Calculated properties

When vulcanite (CuTe) (Pmmn) is calculated with vdW-DF-cx, the density of states within about 0.2 eV of the Fermi level is 0.364 states/eV per atom and the mean Fermi velocity is 6.812 10⁵ m/s. When a (10-11) slab of akimotoite (magnesium metasilicate) (R-3) (film 8.0 angstroms in thickness) is calculated with r2SCAN, the ionization potential is 5.8 eV. We ran HSE06@PBE on a free-standing 2D crystal of ReSSe (P-1) (1-layer slab) and found that its electron affinity is 3.7 eV. We ran r2SCAN+D3(BJ) on AlGa2BNP3 (Pm) and found that its energy of formation is -0.5 eV per atom. When a thin film exposing the (001) face of dicalcium cuprate (t ≈ 12 Å, outermost Ca atoms replaced with Mg) is calculated with PBE (remark: doubtful), the density of states within about 0.2 eV of the Fermi level is 0.118 states/eV per atom. When a sheet of HfSnSe4 (P2/m) (1 layer) is calculated with LDA, the work function is 6.0 eV. We ran PBEsol on rutile VO2 (P42/mnm) and found that its volume is 10 Å³ per atom. In experiments on it, the volume is 9.77 Å³/atom (diffraction). We ran PBEsol on Ga2B2N2SbAs (Pm) and found that its energy of formation is -0.1 eV per atom. When the yttrium nickel borocarbide(100) surface (I4/mmm) (film 7.0 angstroms in thickness) is calculated with r2SCAN (remark: doubtful: it includes the strain energy of another functional's geometry), the surface energy is 2.4 J/m². When a thin film exposing the (0001) face of silver (t ≈ 14 Å, outermost Ag atoms replaced with Ti) is calculated with PBE, the work function is 4.4 eV. We ran HSE06@PBE on the rock-salt barium oxide(001) surface (Fm-3m) (film 14.0 angstroms in thickness) and found that its calculated smallest direct gap is 3.386 eV. In the lab, bulk BaO (NaCl type, Fm-3m) shows a smallest direct gap of 3.98 eV (single crystal, 2 K, direct gap at X point). When ZnInGaTe4 (I-4) is calculated with r2SCAN+rVV10, the hole mass (harmonic mean over directions) is 0.240 m_e. When Fe5Ni (Cmmm) is calculated with AM05, the calculated band gap is 0.0 eV. We ran PET-OMAD-S (machine-learned potential) on In2GaTe2Se (P3m1) (remark: without LO-TO splitting) and found that its top optical phonon is 126 cm⁻¹. We ran rev-vdW-DF2 on GeSb2S2Te2 (R3m) and found that its calculated band gap is 0.2 eV. When a Sb-for-Ge substitution (site 1 of 4) in PbSi4CGe4 (Imm2) (dopant: Sb, 5%) is calculated with r2SCAN, the density of states within about 0.4 eV of the Fermi level is 0.158 states/eV per atom.